Computed values

formula, space group, system, measured, theory, remark, result
ScBiS, P4/nmm, -, -, vdW-DF3-opt2, -, formation energy -1.0 eV/atom
tetragonal TaPd2, I4/mmm, -, -, PBEsol+DMFT, -, largest long-lived d-shell local moment in the paramagnetic state 0.015 μ_B; max. instantaneous d moment 0.814 μ_B; quasiparticle mass enhancement 1.012
triclinic ordered CsVTe0.5S0.5Se2, P1, -, -, r²SCAN, -, ρ 4.337 g/cm^3; mean NN distance 2.586 Å; cell parameter a 6.214 Å; unit cell dimension b 7.433 Å; c-axis lattice parameter 8.003 Å; average distance between S and its 2 nearest neighbours 2.223 Å
tetragonal Sr2AuO4, I4/mmm, -, -, LDA, -, lowest zone-centre optic mode frequency (negative when imaginary) 66.42 1/cm
orthorhombic SrMnSnSb, Cmcm, -, -, MACE-MPA-0 (machine-learned potential), doubtful: it relaxed to a cell whose proportions differ from the given one's by over 8%, K_0 46 GPa
rhombohedral ordered Mg0.5Cd0.25Zn0.25O, R-3m, -, -, PBEsol, -, cell volume per atom 10 Å^3/atom
Au2P2SeS3, P1, -, -, HSE06+D3(BJ), -, formation energy -0.1 eV/atom
tetragonal Sc2RuFe, P4/mmm, -, -, PET-OMat-S (machine-learned potential), -, cell volume per atom 16 Å^3/atom
orthorhombic Hf3VO8, Immm, -, -, AM05, -, density of states within about 0.4 eV of the Fermi energy 0.300 states/eV per atom; degree of spin polarisation around E_F 98.58 %; maximum spin magnetic moment on a single atom 0.987 μ_B
cubic NaSrBi, F-43m, -, -, PBEsol+D3, -, m_e* 0.12 m₀
cubic ordered Al0.25In0.75N, P-43m, -, -, r2SCAN+D4, doubtful, static relative permittivity 12
trigonal RaBi2O6, P-31m, -, -, PET-MAD-S 1.6 (machine-learned potential), -, arithmetic mean of the Voigt and Reuss shear moduli 37.72 GPa; VRH-averaged elastic modulus E 95.66 GPa; C11 157.1 GPa; C12 74.43 GPa; C13 35.65 GPa; C33 74.58 GPa
rhombohedral In2Ga3AsBi4, R3m, -, -, HSE06, -, cell volume per atom 33 Å^3/atom
orthorhombic ordered Cs2.5Na0.5H2F, Cmmm, -, -, r²SCAN, -, average distance between Na and its 6 nearest neighbours 2.777 Å
rhombohedral ordered AlP0.5As0.5, R3m, (0001)-plane biaxial strain: +2.25%, -, r²SCAN, -, out-of-plane strain ε_⊥ for the (0001) orientation -1.060 %
triclinic Cs2Ag2ZrS3Se, P1, -, -, r²SCAN, without LO-TO splitting, highest phonon wavenumber at q = 0 (without LO–TO splitting) 367 1/cm
monoclinic RbVBr6, C2/m, lattice fixed to that of CsVBr6, -, PET-OMat-S (machine-learned potential), -, lowest zone-centre optic mode frequency (negative when imaginary) 23.62 1/cm
tetragonal Ba2YTaO6, I4/m, -, -, PBEsol, -, cell volume per atom 15 Å^3/atom
fluorite-type Al2Cu, -, -, "Al2Cu (θ, I4/mcm): formation enthalpy -40.2 kJ/mol", PET-OMAD-S (machine-learned potential), -, formation energy -0.2 eV/atom
Al3As2Sb, P63mc, -, -, r²SCAN, doubtful, m_e* 0.36 m₀
orthorhombic SrSnSeTe, Pmm2, -, -, LAK, doubtful: it includes the strain energy of another functional's geometry, formation energy -1.1 eV/atom
Cr5Cu, Cmmm, -, -, PBEsol, -, Θ_D (elastic) 491.8 K
hexagonal Mg4SnC2Sb, P-6m2, -, -, r²SCAN, without LO-TO splitting, highest phonon wavenumber at q = 0 (without LO–TO splitting) 508 1/cm
tetragonal Ga2BP3, I-4m2, -, -, PBEsol, -, lowest zone-centre optic mode frequency (negative when imaginary) 94.37 1/cm
D022 Pd3In, -, +1.5% uniaxial strain parallel to [110], -, PET-OMat-S (machine-learned potential), -, lowest zone-centre optic mode frequency (negative when imaginary) 121.6 1/cm
monoclinic CsVS2, C2/c, -, -, vdW-DF-cx, -, density of states within about 0.2 eV of the Fermi energy 0.635 states/eV per atom; degree of spin polarisation around E_F -56.87 %; maximum spin magnetic moment on a single atom 0.443 μ_B
InGaB2P3Sb, Cm, on the lattice of InGaB2As3Sb, -, PBEsol, without LO-TO splitting, highest phonon wavenumber at q = 0 (without LO–TO splitting) 613 1/cm
tetragonal BaVO2H, P4/mmm, -, -, BLYP, -, formation energy -2.1 eV/atom
MgTe, R-3m, -1% uniaxial strain along [11-20], unstrained MgTe (F-43m): band gap 3.5 eV (quoted in the Experimental column of Table 1), r2SCAN+D3(BJ), -, calculated minimum direct energy gap 2.837 eV
monoclinic PbGe2Te3, Cm, -, -, r²SCAN, -, m_e* 0.21 m₀
rock-salt TiC, Fm-3m, +0.5% uniaxial strain along [110], -, PET-OMat-S (machine-learned potential), without LO-TO splitting, highest phonon wavenumber at q = 0 (without LO–TO splitting) 468 1/cm
tetragonal Ag2HgGeSe4, I-42m, -, -, PBEsol, without LO-TO splitting, highest phonon wavenumber at q = 0 (without LO–TO splitting) 259 1/cm